Simulation summary

MoNBr (Cmmm, #65), P = 6 GPa by CHGNet 0.3.0 (machine-learned potential) (remark: doubtful: it relaxed to a cell whose proportions differ from the given one's by over 8%) → volume 16.8 Å3/atom
Ag₂Cu₃NiSn₂ (Pm, #6), (100)-plane biaxial strain: +3%, cell clamped out of plane by PET-OMat-S (machine-learned potential) → energy difference ΔE with respect to the unstrained lattice 17.05 meV per atom, direction-averaged in-plane stress σ_ip (positive for tension) 5.272 GPa
HfWO₅ (Pmm2, #25) by PET-OMat-S (machine-learned potential) → lowest zone-centre optic mode frequency (negative when imaginary) -138.2 cm^-1
InScN₂ (P4/mmm, #123) by RPBE (remark: doubtful: the gap is so narrow that the bands may be inverted) → CBM effective mass 0.08 m0
GaBP₂ (R3m, #160) by DFT (PBEsol) → formation enthalpy -0.17 eV/atom
Zr₂TiN₃ (C2/m, #12), -2.4% uniaxial deformation along [010] by DFT (PBE) → calculated band gap E_g 0.00 eV
GaAlNSb (R3m) by DFT-LDA → volume 17.7 Å3/atom
fcc Co by DFT (PBEsol) → C12 196.2 GPa, C44 163.2 GPa, maximum site-projected spin moment 1.630 μ_B [expt.: C12 160 GPa (298 K), C44 92 GPa (298 K); Co (cubic close-packed (fcc), nanocrystalline, Fm-3m): ordered moment 1.8 μB (film, 21.6 nm, for Co, 300 K, SQUID magnetometry)]
WSnS4 (P-6m2) by rev-vdW-DF2 → lowest zone-centre optic mode frequency (negative when imaginary) 30.68 cm^-1
K2HfMoO6 (P4/mmm) by revTPSS → electronic density of states near the Fermi level (within about 0.2 eV) 0.105 states/eV per atom
MnNi (R-3m, #166), using the MoNi cell parameters by DFT (PBEsol) → mean NN distance 2.642 Å, average of the 12 shortest interatomic distances from the Mn site 2.643 Å
HfGe₂SiO₈ (P3, #143), (0001)-plane biaxial strain: +2.4%, cell clamped out of plane by DFT (PBE) → CBM effective mass 0.73 m0
HfSi₇C₈ (P3m1, #156) by DFT (PBE) → orientationally averaged effective hole mass (harmonic average) 0.818 m0
TaWS₄, freestanding sheet, in-plane uniaxial ε = +1.5%, ⊥ shortest lattice translation, other dimensions kept constant by DFT (PBEsol) → mean NN distance 2.419 Å, thickness excluding van der Waals radii 3.105 Å, shortest Ta–X distance (X in the first shell) 2.438 Å, longest Ta bond length in the first coordination shell 2.469 Å
WVS₄, freestanding sheet, biaxially strained in plane by +1.6% by SevenNet-0 (machine-learned potential) (remark: without LO-TO splitting) → highest optical phonon frequency at Γ 386 cm^-1
MoSTe, sheet, -1% uniaxial strain along a shortest lattice vector by DFT (PBE) (remark: doubtful) → conduction band minimum below the vacuum level 4.82 eV
4H-Ge (P63/mmc) by DFT-LDA → volume 21.8 Å3/atom [expt.: Ge (Fd-3m): volume 22.63 Å³/atom (diffraction)]
CrOCl, freestanding sheet by DFT (PBEsol) → calculated band gap E_g 0.64 eV
In₂Ga₂AsSb₃ (Cm, #8), +1.5% isotropic strain within the (001) plane by PBE0 → calculated direct gap E_g,dir 0.761 eV
hexagonal LiZnSb (P6₃mc, #186), P = 3 GPa by HSE06@PBE → calculated direct gap E_g,dir 1.056 eV
Ge₃Si₈C (Cm, #8), -3% uniaxial deformation along [100] by r2SCAN meta-GGA → longest C bond length in the first coordination shell 2.137 Å, mean ε_trans 0.740 %
beta-HgS by SevenNet-0+D3(BJ) (machine-learned potential) → modulus of rigidity (Hill average) 7.29 GPa, Hill-averaged Young's modulus 20.91 GPa, C11 57.17 GPa, C12 50.89 GPa, C44 12.67 GPa, ν (Hill average) 0.434 [expt.: C11 81.3 GPa (cubic), C12 62.2 GPa (β, 300 K), C44 26.4 GPa (β, 300 K)]
Pb₃Si (R3m, #160) by PET-MAD-S 1.6 (machine-learned potential) (remark: without LO-TO splitting) → highest optical phonon frequency at Γ 283 cm^-1
Na₂MgCoF₆ (P4/mmm, #123) by r2SCAN meta-GGA → magnetic moment per atom 0.00 μ_B/atom
TiVZn₆ (P4/mmm, #123), ε = +1.5% along [110], all other strain components zero by PW91 → calculated band gap E_g 0.00 eV
Sr₂TiRuO₆ (I4/m, #87) by DFT (PBEsol) → electronic density of states near the Fermi level (within about 0.4 eV) 0.296 states/eV per atom, near-E_F spin polarization -47.04 %, maximum site-projected spin moment 1.452 μ_B
Si4C3Ge (P63mc) by rev-vdW-DF2 → electronic density of states near the Fermi level (within about 0.4 eV) 0.212 states/eV per atom
GeSSe (P3m1) by DFT-LDA → K_0 40 GPa
ZrW₂TiSi₄ (Pmm2, #25), P = 4 GPa by LAK → electronic density of states near the Fermi level (within about 0.2 eV) 0.365 states/eV per atom
CdHg₆Se₃Te₄ (R3m, #160) by r2SCAN meta-GGA → volume 32.9 Å3/atom
WPtSe₂Te₂ (P2/m, #10) by DFT-LDA → electronic density of states near the Fermi level (within about 0.2 eV) 0.606 states/eV per atom
Ga2AlP3 (I-4m2), +1.5% biaxial strain in the (001) plane by PBE+D4 → calculated band gap E_g 1.47 eV